Simulation summary

Q: What does SevenNet-0 (machine-learned potential) give for NiAg4 in C2/m?
A: The E_f is 0.13 eV/atom.

Task: estimate the DFT (PBE) result for In2GaP3 in Imm2 (remark: doubtful: it includes the strain energy of another functional's geometry).
Answer: E_f -0.28 eV/atom

Q: What does PET-OMat-S (machine-learned potential) give for HfRuN in Pm?
A: The E_f is -0.59 eV/atom.

Q: What does r2SCAN meta-GGA give for B1 GaP?
A: The E_f is -0.04 eV/atom.
Measurements on GaP (cubic, F-43m) find a formation enthalpy of -102 kJ/mol, or -0.529 eV/atom.

Q: What does DFT (PBEsol) give for Zr3NiSi4 in Pm?
A: The E_f is -0.71 eV/atom.

Q: What does rSCAN give for B3AlN2As2 in P3m1 (remark: doubtful: it includes the strain energy of another functional's geometry)?
A: The E_f is -0.25 eV/atom.

Task: estimate the DFT (PBEsol) result for ordered Pb2MgSe2Te0.5S0.5 in Amm2.
Answer: E_f -0.66 eV/atom

Q: What does PBE+U give for RbCoInF6 in Imma?
A: The E_f is -2.75 eV/atom.

Q: What does DFT (PBE) give for RuNiSi4 in R-3m?
A: The E_f is -0.33 eV/atom.

Task: estimate the PET-OMAD-S (machine-learned potential) result for WTiRh3Al7 in P312.
Answer: E_f -0.43 eV/atom

Task: estimate the PET-OMat-S (machine-learned potential) result for Re4SeTe7 in P3m1 (remark: doubtful: it includes the strain energy of another functional's geometry).
Answer: E_f 0.15 eV/atom

Q: What does RPBE give for Li3BiO4 in Pmn21?
A: The E_f is -1.41 eV/atom.

Q: What does DFT (PBE) give for Si4C3Ge in P-4m2 (remark: doubtful: it includes the strain energy of another functional's geometry)?
A: The E_f is 0.11 eV/atom.

Q: What does PET-OMat-S (machine-learned potential) give for CsCuVN2 in P-4m2?
A: The E_f is -0.23 eV/atom.

Task: estimate the PBE+D3(BJ) result for WSeTe in P-6m2.
Answer: E_f -0.30 eV/atom

Task: estimate the PET-MAD-S 1.6 (machine-learned potential) result for ZrTa2C3 in C2/c.
Answer: E_f -0.85 eV/atom

Task: estimate the DFT (PBE) result for LiPd4AgAl2 in R-3m (remark: doubtful: it includes the strain energy of another functional's geometry).
Answer: E_f -0.64 eV/atom

Q: What does DFT (PBEsol) give for PtCuAl3 in P3m1?
A: The E_f is -0.61 eV/atom.

Task: estimate the DFT (PBEsol) result for Nb2IrNiSi2 in R-3m.
Answer: E_f -0.20 eV/atom

Task: estimate the DFT (PBEsol) result for Na6SiTe in Pmmm.
Answer: E_f -0.17 eV/atom

Q: What does DFT (PBE) give for Sc5InN6 in C2/m (remark: doubtful: it includes the strain energy of another functional's geometry)?
A: The E_f is -1.51 eV/atom.

Q: What does DFT-LDA give for Ni9Al2Ge in P4/mmm (remark: doubtful: it includes the strain energy of another functional's geometry)?
A: The E_f is -0.42 eV/atom.

Task: estimate the rev-vdW-DF2 result for PbSi5C5Sn in P3m1.
Answer: E_f -0.10 eV/atom

Q: What does DFT (PBEsol) give for D022 VAl3?
A: The E_f is -0.29 eV/atom.
Experiment gives it a formation enthalpy of -111 kJ/mol (at 298 K, by calorimetry).